According to Tersoff (force field), open-framework silicon (Si24) has a B_0 of 83 GPa. Measurements on it find a bulk modulus of 91 GPa (powder, synchrotron X-ray diffraction in a diamond anvil cell).